Computed values

We ran PBE on a neutral Ca vacancy in Ca2PbO4 in Pbam (28-atom cell) and found that its theoretical widest DOS gap near the Fermi level EF is 1.378 eV and its theoretical energy gap between occupied and unoccupied states is 0.000 eV. Experiment gives undoped Ca2PbO4 (orthorhombic, Pbam) a band gap of 2.94 eV (powder).
When a (100)-oriented film of ReCoB (approximately 8 Å thick) is calculated with LDA, the work function is 5.38 eV.